Formula	Space group	Theory	Bulk modulus [GPa]	experiment
SnB3	R-3m, no. 166	PBEsol	134	-
zinc-blende BeSe	F-43m, no. 216	PET-OMAD-S (machine-learned potential)	76	bulk modulus 92 GPa (zincblende)
zircon-type LuPO4	I41/amd	PET-OMAD-S (machine-learned potential)	116	bulk modulus 184 GPa (powder, high-pressure X-ray diffraction)
CuW2Ta	F-43m, no. 216	PBEsol	249	-
rock-salt SrO	-	SevenNet-l3i5+D3(BJ) (machine-learned potential)	86	bulk modulus 91 GPa (NaCl type, mean cation polyhedral modulus, equals crystal's by symmetry)
K3RbI4	Pm-3m, no. 221	PET-OMAD-S (machine-learned potential)	11	-
ZrHfC2	P4/mmm, no. 123	PET-OMAD-S (machine-learned potential)	224	-
rock-salt LiF	-	PBEsol	73	bulk modulus 67.1 GPa (rocksalt, 293 K)
Ca2Pd2Cd	Immm	PET-OMAD-S (machine-learned potential)	65	-
B3PN2	Imm2	PET-OMAD-S (machine-learned potential)	264	-
Mo3Al	P4/mmm, no. 123	PBEsol	225	-
Al2InP2N	P3m1, no. 156	PBEsol	96	-